Calculated properties

| Crystal | Symmetry | Case | Method | Remark | Result | experimental value |
|---|---|---|---|---|---|---|
| CuAs2O4 | P42/mbc | - | revTPSS | - | magnetic moment 0.14 μB/atom | saturation moment per atom 0.15 μB (tetragonal trippkeite (schafarzikite type), 1.85 K, SQUID magnetization) |
| spinel HgCr$_{2}$S$_{4}$ | - | - | vdW-DF3-opt2 | - | spin moment of Cr 2.69 μB | ordered moment 2.7 μB (for Cr, give or take 0.1, at 1.5 K, by neutron diffraction, on a powder) |
| LBO (LiB$_{3}$O$_{5}$) | Pna2$_{1}$ | geometry optimized with r2SCAN | r2SCAN0 | - | computed least direct gap 9.47 eV | band gap 7.75 eV (298 K, direct) |
| iron pyrite (FeS$_{2}$) | - | - | revPBE+D3 | - | volume 12.6 Å³/atom | volume 13.25 Å³/atom (295 K, diffraction) |
| gadolinium orthoferrite perovskite | - | - | r2SCAN+U, under hydrostatic pressure | - | bulk modulus 191 GPa | bulk modulus 182.9 GPa (orthorhombic perovskite, single crystal, high-pressure single-crystal X-ray diffraction) |
| orthorhombic perovskite TbFeO$_{3}$ | - | - | r2SCAN+D3 | - | lattice constant a 5.598 Å; lattice constant b 7.586 Å; lattice constant c 5.266 Å | a = 5.602, b = 7.635, c = 5.326 Å (diffraction, on the paper's own axes) |
| cubic diamond (C) | - | - | B3LYP | - | electronic permittivity 5.51 | electronic permittivity 5.5 (diamond) |
| hexagonal Be | P6$_{3}$/mmc | - | HSEsol | - | elastic constant C33 405 GPa; elastic constant C44 182 GPa; elastic constant C66 150 GPa | C33 336.4 GPa (hcp, single crystal, 298 K), C44 163 GPa (hexagonal, single crystal, 298 K, adiabatic), C66 132.8 GPa (hcp, 300 K) |
| tetragonal CsAuCl$_{3}$ perovskite | I4/mmm | based on the r²SCAN-rVV10 crystal structure | DD-RSH-CAM with spin-orbit coupling | - | computed band gap 1.19 eV | - |
| hexagonal Hg$_{3}$AsS$_{4}$Br | P6$_{3}$mc | geometry optimized with r2SCAN | DD-r2SCANH with spin-orbit coupling | - | computed band gap 2.65 eV | band gap 2.43 eV (optical absorption) |
| orthorhombic Mo$_{2}$C | - | - | HSE06 | - | volume 12.2 Å³/atom | - |
| triclinic Tl$_{4}$Ta$_{2}$S$_{11}$ | P-1 | - | revPBE | it relaxed far from the starting structure | formation energy -0.57 eV/atom | - |
| monoclinic Ba$_{2}$GaSe$_{4}$ | P2$_{1}$/c | - | PBE | - | formation energy -1.45 eV/atom | - |
| cubic GaP | - | - | vdW-DF2 | without LO-TO splitting | highest zone-center phonon 320 cm-1 | highest zone-centre phonon 364.8 cm⁻¹ (far-infrared ellipsometry) |
| monoclinic Gd(NO$_{3}$)(OH)$_{2}$ | P2$_{1}$ | - | rev-vdW-DF2 | - | spin moment of Gd 6.84 μB | - |
| tetragonal Mn$_{2}$Sb | P4/nmm | - | LDA | - | formation energy 0.14 eV/atom | formation enthalpy -27 kJ/mol, or -0.095 eV per atom (give or take 0.015, at 298 K, by direct synthesis calorimetry) |